First-principles data

At the r²SCAN+D3(BJ) level, AlGaSb2O8 (space group P2) (remark: doubtful: it includes the strain energy of another functional's geometry) shows an E_f of -2.1 eV atom⁻¹.
According to HSE06, CsRb2AuC4N4 (space group Cc) has a highest Γ-point phonon frequency of the simulation cell of 2189 1/cm and a formation energy referenced to the R3c phases of Cs3AuC4N4 and Rb3AuC4N4 of 2.468 meV atom⁻¹.
According to r2SCAN, Fr2MoAgI6 (space group Fm-3m) has a CBM effective mass of 0.30 m_e.
In experiments on Ba2MnTeO6 (Fm-3m), the volume is 13.82 Å³/atom (2 K, diffraction). According to r2SCAN, Ba2MnTeO6 (space group Fm-3m) (remark: not the ground state) has a V/N of 14 Å³/atom.